Computed values

Crystal & Symmetry & System & expt. & Theory & Atomic volume [Å^3/atom] \\
\hline
ordered Mg$_{0.75}$Cd$_{0.25}$O & P$\bar{6}$m2, #187 & - & - & revPBE0 & 13 \\
TiSn$_{3}$Se$_{8}$ & P2/m, #10 & - & - & rVV10 & 26 \\
ordered MgTe$_{0.25}$Se$_{0.75}$ & Pm$\bar{3}$m, #221 & - & - & mBEEF & 22 \\
Pd2CuAs & Fm-3m & - & - & r2SCAN & 14 \\
Ru2CuAl3 & Cmmm & at 7.5 GPa & - & PET-OMAD-S (machine-learned potential) & 12 \\
GaAlTeS & P3m1, #156 & -0.8% (0001) biaxial strain & - & PET-OMAD-S+D3(BJ) (machine-learned potential) & 24 \\
Ga$_{2}$Te$_{2}$S$_{3}$ & C2/m, #12 & - & - & r²SCAN+rVV10 & 26 \\
Ag$_{2}$AuIn & P4/mmm, #123 & - & - & PBEsol & 18 \\
SrPb3S4 & R-3m & -1% uniaxial strain along [1-100] & - & PBEsol & 26 \\
carborundum & Imm2, #44 & -1.5% (001) biaxial strain & unstrained SiC (R3m): volume 10.33 Å³/atom (diffraction) & r2SCAN & 11 \\
AgCu$_{2}$AsTe$_{4}$ & I$\bar{4}$2m, #121 & -0.8% (001) biaxial strain & - & PBEsol & 27 \\
In4Al2AsSb5 & P3m1 & +2% biaxial strain in the (0001) plane & - & PET-OMat-S (machine-learned potential) & 34 \\
trizinc dinitride & P6$_{3}$/mmc, #194 & - & - & PBEsol+D3(BJ) & 11 \\
LiScAlBiO$_{6}$ & R3, #146 & under uniaxial strain of -1.5% in the [1$\bar{1}$00] direction & - & r2SCAN & 11 \\
Al$_{2}$SSe$_{2}$ & C2/m, #12 & - & - & r2SCAN & 20 \\
ScGa$_{2}$AlN$_{4}$ & P$\bar{4}$2m, #111 & -2.4% (100) biaxial strain & - & PBEsol & 12 \\
AgAuAl$_{2}$O$_{4}$ & P$\bar{6}$m2, #187 & - & - & SCAN & 11 \\
AgScSiSe$_{4}$ & I$\bar{4}$, #82 & - & - & HSE06 & 26 \\
Ti3Cu4 & I4/mmm & +1% uniaxial strain along [001] & unstrained Ti3Cu4 (I4/mmm): volume 13.86 Å³/atom (diffraction) & HISS & 14 \\
In$_{3}$GaAsBi$_{3}$ & R3m, #160 & - & - & r2SCAN & 34 \\
PbSn3S4 & Cmmm & - & - & PBEsol & 24 \\
2H-stannic sulfide & - & - & - & r²SCAN+D3(BJ) & 23 \\
AgAlSiSe$_{4}$ & I$\bar{4}$, #82 & under uniaxial strain of +2% in the [001] direction & - & r2SCAN & 25 \\
Na2CdPbO4 & I-42m & - & - & PBEsol & 17 \\
MoCo$_{2}$ & Cmcm, #63 & pressurized to 10 GPa & - & MACE-MPA-0 (machine-learned potential) & 12 \\
La$_{2}$HfZrO$_{7}$ & Cm, #8 & pressurized to 10 GPa & - & PBEsol & 13 \\
Rb$_{2}$AlF$_{6}$ & P$\bar{3}$m1, #164 & - & - & PBEsol & 16 \\
Ga2Al2Te5Se & P1 & - & - & PBEsol & 30 \\
AlB2-type vanadium diboride & P6/mmm, #191 & - & volume 7.93 Å³/atom (295 K, diffraction) & PET-MAD-S 1.6 (machine-learned potential) & 8 \\
Al$_{3}$Sc$_{2}$Au$_{2}$Zn & P$\bar{4}$m2, #115 & - & - & PBEsol & 17 \\
SrY$_{2}$Se$_{4}$ & Fd$\bar{3}$m, #227 & - & - & r2SCAN & 32 \\
Sr$_{2}$YAgSe$_{4}$ & P2/m, #10 & pressurized to 2 GPa & - & PET-OMAD-S (machine-learned potential) & 25 \\